Crystal	Symmetry	System	observed	Theory	Result
tetragonal LaZn$_{2}$P$_{2}$	I4/mmm, tetragonal	-	-	HSE06	incompressibility 82 GPa
orthorhombic GaB$_{3}$Sb$_{3}$As	Pmm2, orthorhombic	-	-	GGA-PBEsol	atomic volume 19.0 A^3/atom
cubic ZrRuFeSn	F$\bar{4}$3m, cubic	+0.8% uniaxial strain along [110]	-	LDA	density of states within about 0.2 eV of the Fermi energy 0.172 states/eV per atom; Fermi velocity averaged over the Fermi surface 2.158 10⁵ m/s; strain energy per atom 0.787 meV/atom; tension-positive uniaxial stress 2.107 GPa
1T-PdSe$_{2}$	-	-	PdSe2 (Pbca): volume = 21.20 Å³/atom (diffraction)	HSE06	atomic volume 20.1 A^3/atom